Relaxed structures from a DFT study of interstitial Pd in GeAsSe (Pnna)

They can include metastable forms and reference structures, such as a clean host or a free molecule. Learned potentials proposed many of the starting structures, and made any amorphous part.

A periodic cell (As16Ge16PdSe16, charge +2), relaxed in r2SCAN+rVV10 with forces of up to 0.14 eV/Å left:
49
Lattice="10.1717 0 0 0 10.1885 0 0 0 11.9088" pbc="T T T"
Pd 1.385 6.193 0.223
Se 7.186 1.54 1.208
Se 0.372 8.328 1.224
Se 5.378 8.501 1.231
Se 2.194 1.415 1.295
As 8.037 5.778 1.504
As 4.657 4.048 1.568
As 9.882 4.167 1.576
As 2.935 5.747 1.986
Ge 6.321 10.106 2.698
Ge 1.341 9.963 2.759
Ge 8.699 2.384 2.86
Ge 3.541 2.383 3.004
Ge 9.069 7.44 2.962
Ge 4.131 7.591 3.03
Ge 6.387 4.902 3.128
Ge 1.159 4.889 3.44
As 9.769 0.683 4.274
As 7.965 9.171 4.288
As 4.713 0.762 4.406
As 2.963 9.184 4.45
Se 7.34 3.33 4.602
Se 5.547 6.553 4.607
Se 0.259 6.615 4.74
Se 2.151 3.239 4.766
Se 3.011 6.827 7.134
Se 7.857 6.687 7.223
Se 9.843 3.493 7.295
Se 4.685 3.551 7.337
As 0.435 9.6 7.428
As 7.247 1.001 7.564
As 2.248 1.091 7.595
As 5.534 9.393 7.561
Ge 8.709 5.049 8.647
Ge 3.902 5.297 8.702
Ge 1.542 7.86 8.696
Ge 6.085 2.601 9.033
Ge 6.628 7.722 8.98
Ge 8.932 0.132 9.147
Ge 1.048 2.651 9.069
Ge 3.854 0.052 9.173
As 0.308 6.169 9.936
As 2.09 4.574 10.258
As 7.188 4.302 10.423
As 5.483 6.076 10.403
Se 2.853 8.584 10.545
Se 8.135 8.623 10.591
Se 4.694 1.633 10.702
Se 9.787 1.714 10.706

A periodic cell (As16Ge16PdSe16, charge +4), relaxed in r2SCAN+rVV10 with forces of up to 0.11 eV/Å left:
49
Lattice="10.1717 0 0 0 10.1885 0 0 0 11.9088" pbc="T T T"
Pd 4.785 1.449 1.134
Se 7.324 1.396 1.218
Se 0.55 8.543 1.241
Se 5.187 8.982 1.168
As 2.963 5.795 1.437
As 8.126 5.903 1.382
Se 2.283 1.695 1.498
As 9.849 4.149 1.485
As 4.705 4.018 1.82
Ge 3.937 7.622 2.844
Ge 9.189 7.608 2.83
Ge 1.315 10.112 2.837
Ge 8.661 2.561 2.935
Ge 6.396 10.113 2.902
Ge 6.537 5.119 3.097
Ge 1.256 5.087 3.164
Ge 3.55 2.598 3.437
As 9.76 0.863 4.335
Se 5.522 6.776 4.428
As 8.098 9.186 4.385
As 2.888 9.169 4.463
As 4.668 0.731 4.6
Se 7.313 3.525 4.632
Se 0.302 6.681 4.608
Se 2.007 3.614 4.867
Se 7.812 6.614 7.203
Se 2.927 6.69 7.169
Se 9.649 3.464 7.308
Se 4.697 3.463 7.356
As 0.381 9.389 7.407
As 2.127 0.951 7.5
As 5.52 9.403 7.505
As 7.28 0.957 7.575
Ge 8.81 5.14 8.741
Ge 3.797 5.167 8.74
Ge 1.49 7.698 8.781
Ge 0.981 2.601 8.937
Ge 6.542 7.667 8.918
Ge 6.214 2.634 9.008
Ge 3.794 0.019 9.051
Ge 8.958 0.021 9.123
As 0.328 6.114 10.249
As 2.047 4.348 10.277
As 5.399 6.051 10.381
Se 4.422 1.839 10.513
As 7.174 4.349 10.455
Se 2.88 8.618 10.509
Se 8.048 8.563 10.55
Se 9.903 1.544 10.663

A periodic cell (As16Ge16PdSe16), relaxed in r2SCAN+rVV10 with forces of up to 0.16 eV/Å left:
49
Lattice="10.1717 0 0 0 10.1885 0 0 0 11.9088" pbc="T T T"
Pd 1.418 3.372 0.443
Se 2.477 1.314 1.325
Se 5.483 8.498 1.335
Se 7.24 1.541 1.355
Se 0.402 8.508 1.368
As 4.71 4.152 1.616
As 2.913 5.819 1.576
As 8.04 5.93 1.615
As 9.773 4.182 1.748
Ge 1.284 10.126 2.848
Ge 6.366 10.101 2.837
Ge 4.012 7.572 2.979
Ge 9.158 7.581 3.05
Ge 3.671 2.464 3.058
Ge 8.611 2.494 3.051
Ge 6.347 5.08 3.217
Ge 1.29 5.05 3.283
As 9.775 0.852 4.435
As 2.951 9.244 4.44
As 8.041 9.258 4.442
As 4.732 0.786 4.496
Se 2.166 3.362 4.671
Se 7.206 3.459 4.713
Se 5.422 6.665 4.691
Se 0.396 6.676 4.757
Se 4.782 3.595 7.249
Se 9.778 3.552 7.208
Se 2.978 6.799 7.277
Se 7.945 6.757 7.259
As 2.181 0.947 7.475
As 7.254 0.939 7.527
As 0.415 9.394 7.457
As 5.506 9.369 7.528
Ge 3.882 5.184 8.739
Ge 8.902 5.165 8.703
Ge 1.047 2.623 8.858
Ge 6.168 2.629 8.938
Ge 1.512 7.755 8.9
Ge 6.608 7.723 8.98
Ge 3.832 0.095 9.11
Ge 8.944 0.078 9.108
As 2.1 4.336 10.256
As 0.392 6.075 10.279
As 7.264 4.307 10.361
As 5.508 6.027 10.381
Se 4.722 1.71 10.59
Se 9.855 1.705 10.593
Se 2.893 8.708 10.596
Se 8.061 8.67 10.613

A periodic cell (As16Ge16PdSe16, charge +1, net moment 1 μB), relaxed in r2SCAN+rVV10 with forces of up to 0.11 eV/Å left:
49
Lattice="10.1717 0 0 0 10.1885 0 0 0 11.9088" pbc="T T T"
Pd 1.345 6.234 0.24
Se 7.222 1.536 1.241
Se 2.199 1.456 1.333
Se 0.339 8.426 1.264
Se 5.398 8.503 1.278
As 8.053 5.811 1.536
As 4.686 4.072 1.615
As 9.892 4.188 1.582
As 2.978 5.783 1.937
Ge 6.335 10.12 2.735
Ge 1.318 10.018 2.796
Ge 8.708 2.42 2.894
Ge 3.558 2.412 3.039
Ge 9.081 7.494 2.98
Ge 4.13 7.589 3.066
Ge 6.402 4.944 3.167
Ge 1.213 4.932 3.408
As 9.763 0.731 4.335
As 7.975 9.201 4.34
As 4.713 0.771 4.429
As 2.954 9.203 4.464
Se 7.332 3.355 4.628
Se 0.289 6.636 4.732
Se 5.567 6.586 4.655
Se 2.145 3.27 4.774
Se 3.023 6.79 7.134
Se 9.789 3.458 7.228
Se 7.857 6.689 7.2
Se 4.708 3.527 7.321
As 0.421 9.533 7.401
As 2.236 1.028 7.525
As 7.237 0.978 7.544
As 5.519 9.377 7.543
Ge 8.727 5.039 8.607
Ge 3.849 5.23 8.713
Ge 1.518 7.79 8.68
Ge 1.061 2.642 8.966
Ge 6.093 2.58 9.02
Ge 6.605 7.699 8.96
Ge 3.823 0.037 9.145
Ge 8.931 0.093 9.111
As 0.293 6.123 9.95
As 2.079 4.487 10.289
As 7.198 4.294 10.39
As 5.469 6.043 10.376
Se 2.82 8.568 10.52
Se 9.833 1.676 10.63
Se 8.098 8.616 10.571
Se 4.695 1.603 10.682

A periodic cell (As16Ge16PdSe16, charge +3, net moment 1 μB), relaxed in r2SCAN+rVV10 with forces of up to 0.11 eV/Å left:
49
Lattice="10.1717 0 0 0 10.1885 0 0 0 11.9088" pbc="T T T"
Pd 1.367 6.199 0.215
Se 7.157 1.545 1.198
Se 0.363 8.321 1.239
Se 5.407 8.467 1.236
Se 2.185 1.393 1.293
As 8.029 5.775 1.51
As 4.643 4.038 1.558
As 9.876 4.162 1.582
As 2.923 5.739 1.983
Ge 6.313 10.104 2.691
Ge 8.684 2.363 2.849
Ge 1.36 9.935 2.765
Ge 3.539 2.372 3.002
Ge 9.065 7.43 2.982
Ge 4.13 7.577 3.025
Ge 6.367 4.881 3.12
Ge 1.15 4.878 3.446
As 9.766 0.667 4.262
As 7.958 9.17 4.283
As 4.707 0.748 4.403
As 2.968 9.161 4.463
Se 7.347 3.322 4.592
Se 5.543 6.532 4.607
Se 2.13 3.207 4.757
Se 0.244 6.589 4.762
Se 3.034 6.833 7.119
Se 7.867 6.701 7.21
Se 9.85 3.497 7.303
Se 4.704 3.562 7.349
As 0.449 9.626 7.42
As 7.252 1.026 7.566
As 2.259 1.113 7.625
As 5.535 9.418 7.566
Ge 8.704 5.058 8.641
Ge 3.908 5.31 8.705
Ge 1.558 7.87 8.674
Ge 6.634 7.738 8.965
Ge 8.94 0.15 9.138
Ge 6.096 2.611 9.052
Ge 1.039 2.663 9.089
Ge 3.857 0.066 9.19
As 0.306 6.191 9.912
As 2.089 4.593 10.253
As 7.194 4.33 10.435
As 5.481 6.11 10.398
Se 2.897 8.541 10.531
Se 8.15 8.629 10.571
Se 4.681 1.653 10.715
Se 9.775 1.724 10.721

A periodic cell (As16Ge16PdSe16, charge +2), relaxed in r2SCAN+rVV10:
49
Lattice="10.1717 0 0 0 10.1885 0 0 0 11.9088" pbc="T T T"
Pd 6.539 6.24 0.21
Se 2.123 1.512 1.244
Se 5.48 8.332 1.232
Se 7.298 1.412 1.309
Se 0.317 8.469 1.264
As 2.99 5.764 1.531
As 9.767 4.048 1.592
As 4.801 4.112 1.595
As 8.05 5.746 1.987
Ge 1.25 10.081 2.728
Ge 6.436 9.966 2.772
Ge 3.612 2.372 2.896
Ge 8.657 2.369 3.016
Ge 4.019 7.436 2.978
Ge 9.222 7.586 3.06
Ge 1.316 4.92 3.151
Ge 6.263 4.872 3.428
As 4.704 0.686 4.301
As 2.912 9.163 4.311
As 9.833 0.768 4.439
As 8.067 9.207 4.462
Se 2.242 3.329 4.618
Se 0.476 6.564 4.637
Se 5.382 6.599 4.748
Se 7.277 3.253 4.771
Se 8.138 6.839 7.123
Se 2.824 6.724 7.228
Se 4.809 3.529 7.314
Se 9.824 3.587 7.349
As 5.575 9.628 7.417
As 2.213 1.026 7.59
As 7.38 1.127 7.604
As 0.492 9.432 7.559
Ge 3.671 5.091 8.656
Ge 9.036 5.334 8.713
Ge 6.69 7.894 8.685
Ge 1.052 2.64 9.048
Ge 1.585 7.764 8.978
Ge 6.174 2.679 9.095
Ge 8.99 0.093 9.178
Ge 3.913 0.156 9.151
As 5.442 6.226 9.934
As 7.211 4.622 10.267
As 2.144 4.354 10.43
As 0.438 6.127 10.413
Se 7.991 8.617 10.546
Se 3.095 8.651 10.589
Se 4.747 1.729 10.729
Se 9.82 1.676 10.71

A periodic cell (As16Ge16PdSe16, charge +2), relaxed in r2SCAN+rVV10 with forces of up to 0.14 eV/Å left:
49
Lattice="10.1717 0 0 0 10.1885 0 0 0 11.9088" pbc="T T T"
Pd 1.113 3.898 0.192
Se 2.164 1.792 1.223
Se 5.495 8.598 1.214
Se 7.27 1.655 1.305
Se 0.335 8.685 1.255
As 4.709 4.291 1.555
As 2.891 5.942 1.566
As 8.047 6.031 1.553
As 9.748 4.321 1.965
Ge 6.347 0.012 2.735
Ge 1.157 0.157 2.716
Ge 4.002 7.731 2.859
Ge 3.609 2.666 2.998
Ge 9.141 7.731 2.963
Ge 8.566 2.524 3.085
Ge 6.33 5.219 3.162
Ge 1.353 5.239 3.384
As 2.868 9.412 4.238
As 4.675 0.919 4.328
As 7.949 9.315 4.399
As 9.715 0.875 4.453
Se 5.383 6.825 4.605
Se 2.234 3.54 4.735
Se 7.208 3.621 4.679
Se 0.367 6.883 4.723
Se 4.86 3.493 7.144
Se 9.747 3.374 7.156
Se 2.854 6.676 7.294
As 2.11 0.581 7.419
Se 8.078 6.613 7.383
As 7.226 0.781 7.531
As 5.502 9.184 7.526
As 0.311 9.064 7.592
Ge 4.014 5.109 8.595
Ge 1.024 2.313 8.714
Ge 8.852 4.87 8.756
Ge 6.117 2.471 8.915
Ge 6.636 7.586 9.018
Ge 1.515 7.526 9.096
Ge 3.793 10.046 9.097
Ge 8.874 10.116 9.159
As 2.294 3.963 9.967
As 0.505 5.573 10.268
As 7.188 4.123 10.403
As 5.483 5.9 10.372
Se 4.563 1.609 10.503
Se 9.843 1.592 10.543
Se 2.951 8.51 10.697
Se 7.973 8.591 10.7

A periodic cell (As16Ge16PdSe16), relaxed in r2SCAN+rVV10 with forces of up to 0.12 eV/Å left:
49
Lattice="10.1717 0 0 0 10.1885 0 0 0 11.9088" pbc="T T T"
Se 0.444 8.531 1.247
Se 2.213 1.555 1.286
Se 7.246 1.582 1.258
Se 5.45 8.568 1.25
As 9.851 4.165 1.524
As 3.005 5.909 1.524
As 8.094 5.876 1.476
As 4.748 4.185 1.551
Ge 6.371 10.149 2.74
Ge 1.336 10.125 2.76
Ge 3.642 2.5 2.947
Ge 8.699 2.502 2.904
Ge 4.083 7.601 2.943
Ge 9.163 7.573 2.876
Ge 1.326 5.059 3.134
Ge 6.425 5.064 3.131
As 9.752 0.797 4.322
As 8.033 9.214 4.303
As 4.739 0.844 4.39
As 2.983 9.27 4.385
Se 2.256 3.479 4.615
Se 7.358 3.468 4.634
Se 0.384 6.663 4.592
Se 5.525 6.683 4.604
Pd 8.941 1.91 6.333
Se 10.143 3.838 7.244
Se 4.688 3.583 7.286
Se 2.896 6.78 7.319
Se 7.999 6.776 7.303
As 5.428 9.309 7.526
As 0.364 9.415 7.514
As 7.185 0.916 7.607
As 2.135 0.959 7.551
Ge 3.804 5.18 8.801
Ge 8.919 5.183 8.776
Ge 6.067 2.605 8.964
Ge 1.114 2.654 9.007
Ge 1.462 7.745 8.975
Ge 6.582 7.708 8.981
Ge 3.79 0.053 9.144
Ge 8.886 0.068 9.156
As 7.226 4.27 10.338
As 5.497 6.023 10.381
As 0.367 6.081 10.408
As 2.136 4.359 10.453
Se 4.65 1.675 10.64
Se 9.71 1.783 10.565
Se 2.877 8.684 10.65
Se 7.998 8.658 10.653

A periodic cell (As16Ge16PdSe16), relaxed in r2SCAN+rVV10:
49
Lattice="10.1717 0 0 0 10.1885 0 0 0 11.9088" pbc="T T T"
Se 0.508 8.552 1.233
Se 2.296 1.572 1.289
Se 7.243 1.609 1.262
Se 5.505 8.553 1.317
As 9.839 4.234 1.502
As 3.006 5.927 1.546
As 8.064 5.936 1.484
As 4.739 4.191 1.584
Ge 1.354 10.169 2.74
Ge 6.335 0.032 2.763
Ge 8.722 2.557 2.882
Ge 9.199 7.624 2.853
Ge 3.62 2.543 3.014
Ge 4.072 7.616 2.976
Ge 1.301 5.097 3.145
Ge 6.414 5.095 3.147
As 8.118 9.338 4.23
As 9.838 0.903 4.297
As 4.696 0.842 4.429
As 2.943 9.268 4.406
Se 2.156 3.484 4.645
Se 7.37 3.505 4.608
Se 0.34 6.691 4.618
Se 5.466 6.652 4.645
Pd 8.518 8.624 6.505
Se 4.748 3.462 7.329
Se 7.694 6.418 7.291
Se 2.909 6.628 7.274
Se 9.775 3.45 7.373
As 5.557 9.294 7.539
As 7.343 0.822 7.558
As 2.184 0.957 7.556
As 0.42 9.34 7.609
Ge 3.801 5.051 8.799
Ge 8.872 5.057 8.851
Ge 1.545 7.632 8.944
Ge 6.182 2.522 9.008
Ge 6.519 7.602 9.029
Ge 3.85 0.01 9.119
Ge 1.04 2.537 9.052
Ge 8.94 10.172 9.236
As 2.115 4.253 10.431
As 5.416 5.936 10.447
As 0.393 6.006 10.372
As 7.194 4.233 10.476
Se 8.061 8.475 10.622
Se 2.962 8.579 10.6
Se 4.743 1.564 10.655
Se 9.817 1.595 10.744

A periodic cell (As16Ge16PdSe16, charge +2), relaxed in r2SCAN+rVV10 with forces of up to 0.15 eV/Å left:
49
Lattice="10.1717 0 0 0 10.1885 0 0 0 11.9088" pbc="T T T"
Se 7.369 1.659 1.341
Se 2.169 1.755 1.252
Se 0.352 8.594 1.257
Se 5.534 8.676 1.284
As 3.017 5.944 1.547
As 4.766 4.226 1.567
As 8.073 5.977 1.647
As 9.868 4.309 1.738
Ge 1.193 0.127 2.616
Ge 6.411 0.089 2.806
Ge 4.165 7.615 2.896
Ge 3.589 2.622 2.981
Ge 9.118 7.737 2.979
Ge 8.722 2.611 3.079
Ge 6.375 5.11 3.221
Ge 1.391 5.228 3.278
As 2.988 9.413 4.031
As 9.847 0.874 4.432
As 4.707 0.957 4.409
As 8.027 9.365 4.439
Se 7.229 3.494 4.707
Se 2.251 3.576 4.715
Se 5.457 6.741 4.679
Se 0.381 6.864 4.759
Pd 1.429 8.991 5.777
Se 9.711 3.418 7.173
Se 4.71 3.451 7.216
Se 2.829 6.656 7.323
Se 8.06 6.675 7.374
As 7.165 0.817 7.519
As 5.461 9.188 7.48
As 1.998 0.479 7.617
As 0.201 9.035 7.885
Ge 3.809 5.014 8.715
Ge 0.978 2.443 8.774
Ge 8.874 4.95 8.783
Ge 6.04 2.489 8.929
Ge 6.563 7.579 8.987
Ge 3.833 9.975 9.146
Ge 1.494 7.408 9.155
Ge 8.676 0.032 9.264
As 2.163 4.008 10.259
As 5.441 5.884 10.348
As 7.162 4.139 10.38
As 0.386 5.691 10.45
Se 4.577 1.527 10.548
Se 9.835 1.586 10.589
Se 2.943 8.456 10.722
Se 7.853 8.602 10.728

A periodic cell (As16Ge16PdSe16), relaxed in r2SCAN+rVV10 with forces of up to 0.12 eV/Å left:
49
Lattice="10.1717 0 0 0 10.1885 0 0 0 11.9088" pbc="T T T"
Se 7.281 1.514 1.208
Se 2.163 1.512 1.268
Se 5.524 8.403 1.301
Se 0.399 8.507 1.294
As 4.683 4.139 1.481
As 9.769 4.158 1.523
As 2.912 5.851 1.457
As 8.039 5.906 1.552
Ge 6.372 10.109 2.703
Ge 1.276 10.129 2.785
Ge 3.609 2.454 2.917
Ge 8.664 2.468 2.903
Ge 3.976 7.537 2.896
Ge 9.156 7.569 2.964
Ge 1.267 5.014 3.122
Ge 6.331 5.008 3.099
As 8.021 9.262 4.316
As 4.756 0.776 4.375
As 9.785 0.866 4.383
As 2.976 9.235 4.362
Se 2.198 3.423 4.594
Se 7.229 3.4 4.569
Se 5.158 6.381 4.647
Se 0.375 6.608 4.635
Pd 5.889 8.633 5.388
Se 4.702 3.506 7.31
Se 9.717 3.505 7.274
Se 2.847 6.706 7.273
Se 7.89 6.696 7.254
As 2.109 0.917 7.507
As 0.35 9.348 7.495
As 7.224 0.975 7.608
As 5.491 9.408 7.635
Ge 3.76 5.121 8.759
Ge 8.822 5.12 8.753
Ge 0.993 2.59 8.935
Ge 1.444 7.683 8.928
Ge 6.083 2.604 9.039
Ge 6.561 7.668 8.981
Ge 8.893 0.032 9.154
Ge 3.725 0.069 9.168
As 0.329 6.008 10.327
As 2.066 4.277 10.357
As 7.161 4.312 10.418
As 5.4 6.021 10.374
Se 9.814 1.616 10.638
Se 2.844 8.624 10.617
Se 8.012 8.592 10.625
Se 4.626 1.66 10.673

A periodic cell (As16Ge16PdSe16), relaxed in r2SCAN+rVV10 with forces of up to 0.16 eV/Å left:
49
Lattice="10.1717 0 0 0 10.1885 0 0 0 11.9088" pbc="T T T"
Se 0.424 8.539 1.213
Se 2.204 1.579 1.284
Se 7.206 1.6 1.28
Se 5.408 8.569 1.261
As 9.817 4.168 1.531
As 2.982 5.909 1.541
As 8.058 5.878 1.481
As 4.723 4.182 1.574
Ge 1.323 10.125 2.723
Ge 6.325 10.155 2.745
Ge 8.654 2.525 2.927
Ge 9.145 7.59 2.85
Ge 3.608 2.51 2.978
Ge 4.056 7.597 2.964
Ge 1.292 5.064 3.143
Ge 6.398 5.074 3.15
As 9.73 0.777 4.258
As 7.996 9.21 4.288
As 4.7 0.842 4.409
As 2.938 9.275 4.384
Se 2.206 3.486 4.635
Se 7.322 3.497 4.648
Se 0.352 6.69 4.582
Se 5.503 6.685 4.632
Pd 9.498 1.472 6.554
Se 4.705 3.563 7.246
Se 10.038 3.798 7.258
Se 2.856 6.729 7.287
Se 7.999 6.772 7.329
As 2.055 0.929 7.489
As 0.309 9.346 7.528
As 5.465 9.329 7.488
As 7.244 0.925 7.555
Ge 3.79 5.14 8.758
Ge 8.894 5.176 8.816
Ge 6.097 2.609 8.924
Ge 1.067 2.616 8.984
Ge 1.47 7.692 8.986
Ge 6.548 7.708 8.977
Ge 3.781 0.05 9.078
Ge 8.862 0.037 9.185
As 2.153 4.291 10.426
As 7.186 4.274 10.357
As 0.395 6.018 10.426
As 5.449 6.013 10.357
Se 4.665 1.665 10.576
Se 9.724 1.726 10.602
Se 2.926 8.652 10.609
Se 7.923 8.658 10.683

A periodic cell (As32Ge32PdSe32, charge +2), relaxed in r2SCAN+rVV10:
97
Lattice="10.1717 10.1885 0 10.1717 -10.1885 0 10.1717 0 -11.9088" pbc="T T T"
Pd 21.782 -3.953 -11.679
Se 20.731 -1.817 -10.67
Se 22.596 1.438 -10.672
Se 15.644 -1.65 -10.611
Se 25.783 -1.692 -10.567
Se 27.595 1.527 -10.622
Se 17.423 1.574 -10.612
Se 20.744 8.528 -10.573
Se 12.368 1.569 -10.531
As 13.128 -4.256 -10.352
As 19.982 4.183 -10.381
As 25.031 4.173 -10.37
As 18.217 5.91 -10.355
As 20.019 -6.019 -10.28
As 18.221 -4.323 -10.333
As 14.893 4.107 -10.277
As 23.317 -4.393 -9.899
Ge 21.735 -0.162 -9.183
Ge 11.455 -0.06 -9.081
Ge 16.549 -0.052 -9.138
Ge 26.714 -0.057 -9.115
Ge 18.907 2.479 -8.983
Ge 23.926 2.476 -8.978
Ge 18.834 -7.733 -8.944
Ge 19.29 -2.679 -8.887
Ge 14.244 -2.599 -8.924
Ge 19.313 7.581 -8.916
Ge 24.48 -2.555 -8.789
Ge 13.782 2.448 -8.835
Ge 21.626 5.058 -8.756
Ge 16.52 -5.174 -8.744
Ge 16.606 5.008 -8.711
Ge 21.528 -5.276 -8.463
As 18.239 -0.92 -7.553
As 20.044 0.766 -7.633
As 8.027 -0.931 -7.506
As 13.142 -0.933 -7.489
As 9.764 0.814 -7.5
As 14.921 0.778 -7.465
As 25.064 0.868 -7.514
As 23.331 -0.889 -7.44
Se 17.434 -6.765 -7.269
Se 15.679 -3.536 -7.266
Se 17.539 3.407 -7.253
Se 22.513 3.418 -7.312
Se 10.534 -3.569 -7.24
Se 15.679 6.575 -7.185
Se 20.684 -3.524 -7.148
Se 12.38 3.324 -7.088
Se 13.168 -3.383 -4.761
Se 7.886 -3.506 -4.723
Se 14.8 -6.632 -4.585
Se 18.159 -3.425 -4.573
Se 20.049 3.514 -4.607
Se 9.779 3.556 -4.631
Se 14.916 3.558 -4.617
Se 13.061 6.752 -4.597
As 10.566 -0.685 -4.538
As 5.433 -0.81 -4.358
As 15.696 -0.817 -4.356
As 7.171 0.943 -4.397
As 12.365 0.999 -4.427
As 20.739 -0.774 -4.288
As 17.436 0.927 -4.335
As 22.475 0.973 -4.264
Ge 8.706 -5.133 -3.271
Ge 14.067 -4.895 -3.185
Ge 11.711 -2.34 -3.201
Ge 8.901 5.15 -3.121
Ge 13.969 5.14 -3.134
Ge 6.556 -2.507 -2.993
Ge 11.219 2.622 -2.98
Ge 16.785 -2.456 -2.892
Ge 8.901 0.082 -2.855
Ge 6.098 2.618 -2.942
Ge 16.286 2.588 -2.936
Ge 11.671 7.708 -2.907
Ge 11.177 -7.574 -2.809
Ge 13.997 0.078 -2.802
Ge 3.814 0.058 -2.701
Ge 19.069 0.092 -2.677
As 10.448 -3.984 -1.93
As 12.226 -5.605 -1.646
As 7.193 -5.908 -1.508
As 5.457 -4.148 -1.535
As 15.675 -4.144 -1.491
As 7.225 4.274 -1.522
As 12.309 4.265 -1.522
As 10.567 6.015 -1.513
Se 8.065 -1.585 -1.394
Se 13.016 -1.55 -1.376
Se 9.814 1.627 -1.327
Se 14.867 1.648 -1.274
Se 9.74 -8.468 -1.16
Se 2.913 -1.547 -1.234
Se 18.172 -1.514 -1.206
Se 4.709 1.683 -1.247

A periodic cell (As32Ge32PdSe32), relaxed in r2SCAN+rVV10:
97
Lattice="10.1717 10.1885 0 10.1717 -10.1885 0 10.1717 0 -11.9088" pbc="T T T"
Se 17.389 1.573 -10.679
Se 15.591 -1.628 -10.637
Se 20.75 -1.648 -10.626
Se 25.789 -1.611 -10.574
Se 12.355 1.577 -10.594
Se 22.535 1.565 -10.607
Se 27.619 1.566 -10.595
Se 20.72 8.58 -10.597
As 14.871 -5.976 -10.369
As 19.974 -6.002 -10.351
As 18.214 -4.275 -10.401
As 13.114 -4.241 -10.378
As 14.864 4.228 -10.356
As 19.957 4.225 -10.393
As 18.2 5.961 -10.368
As 23.294 -4.214 -10.339
Ge 16.516 -0.026 -9.173
Ge 11.453 -0.015 -9.106
Ge 21.655 -0.049 -9.134
Ge 26.708 -0.015 -9.1
Ge 19.294 -2.594 -8.983
Ge 18.825 2.524 -9.04
Ge 23.951 2.535 -8.953
Ge 18.857 -7.661 -8.933
Ge 14.204 -2.568 -8.942
Ge 24.397 -2.564 -8.888
Ge 13.774 2.544 -8.941
Ge 19.301 7.625 -8.935
Ge 16.544 -5.105 -8.771
Ge 16.543 5.078 -8.753
Ge 21.62 5.075 -8.768
Ge 21.626 -5.103 -8.747
As 18.182 -0.921 -7.582
As 19.891 0.838 -7.614
As 8.042 -0.885 -7.502
As 13.131 -0.881 -7.506
As 23.301 -0.866 -7.483
As 9.785 0.867 -7.502
As 14.884 0.863 -7.537
As 25.045 0.885 -7.503
Se 17.446 -6.691 -7.275
Se 10.547 -3.517 -7.274
Se 15.634 -3.511 -7.283
Se 20.681 -3.517 -7.275
Se 17.48 3.445 -7.294
Se 12.37 3.496 -7.265
Se 22.562 3.504 -7.285
Se 15.652 6.665 -7.242
Pd 19.116 1.909 -5.56
Se 14.865 3.534 -4.654
Se 13.036 6.722 -4.651
Se 14.843 -6.637 -4.613
Se 13.055 -3.457 -4.575
Se 18.133 -3.463 -4.611
Se 7.993 -3.442 -4.604
Se 9.783 3.535 -4.649
Se 20.305 3.842 -4.65
As 10.543 -0.851 -4.365
As 15.605 -0.878 -4.369
As 5.45 -0.845 -4.392
As 20.677 -0.787 -4.375
As 7.19 0.91 -4.399
As 12.287 0.897 -4.402
As 22.444 0.935 -4.377
As 17.352 0.89 -4.284
Ge 13.953 5.134 -3.169
Ge 8.902 -5.014 -3.101
Ge 13.968 -5.05 -3.092
Ge 8.877 5.119 -3.147
Ge 6.555 -2.499 -2.957
Ge 6.098 2.585 -2.968
Ge 11.195 2.582 -2.983
Ge 16.237 2.597 -2.951
Ge 11.622 7.685 -2.986
Ge 11.265 -7.558 -2.908
Ge 11.641 -2.495 -2.911
Ge 16.739 -2.513 -2.927
Ge 3.778 0.034 -2.791
Ge 8.862 0.047 -2.787
Ge 13.947 0.042 -2.78
Ge 19.039 0.039 -2.724
As 12.29 4.258 -1.557
As 10.545 6.002 -1.556
As 15.624 6.002 -1.563
As 15.651 -4.189 -1.508
As 10.542 -4.143 -1.465
As 7.212 4.245 -1.536
As 17.377 4.254 -1.548
As 12.318 -5.886 -1.443
Se 9.716 -8.441 -1.331
Se 2.87 -1.563 -1.313
Se 7.955 -1.534 -1.289
Se 13.047 -1.518 -1.261
Se 4.681 1.632 -1.302
Se 9.776 1.645 -1.309
Se 14.81 1.665 -1.29
Se 18.145 -1.568 -1.244
